{"formula": "cubic TiNbFe4", "sg": "No. 216", "case": "element: Fe", "xc": "r²SCAN, contact part", "Fermi-contact part of the iron hyperfine field (HFF) [T]": 14.5}
{"formula": "triclinic (N2H4)(Se2Br2)2", "sg": "No. 2", "xc": "r²SCAN+D4", "cell volume per atom [Å³ per atom]": 21.9}
{"formula": "trigonal Sc2CF2", "sg": "No. 164", "xc": "r²SCAN", "formation energy [eV per atom]": -2.70}
{"formula": "Ruddlesden–Popper Li2SrTa2O7", "sg": "No. 139", "xc": "r²SCAN+rVV10", "magnetic moment [μB/atom]": 0.00}
{"formula": "jeppeite (K2Ti6O13)", "xc": "r²SCAN+rVV10", "formation energy [eV per atom]": -3.25}
{"formula": "CrCoPt2", "sg": "P4/mmm", "xc": "r²SCAN", "cell volume per atom [Å³ per atom]": 13.9, "measured": "volume = 13.66 Å³/atom (diffraction)"}
{"formula": "cubic EuSn3", "sg": "No. 221", "xc": "GGA-PBE", "largest site-resolved magnetic moment [Bohr magnetons]": 6.77, "saturation magnetisation μ_0M_s [T]": 0.00, "magnitude of the spin polarization at the Fermi level [%]": 0.0, "ferromagnetic stabilization energy relative to the lowest competing magnetic order [meV per magnetic atom]": -28}
{"formula": "triclinic Sr2BC2N2(CN)", "sg": "No. 2", "xc": "r²SCAN", "magnetic moment [μB/atom]": 0.00}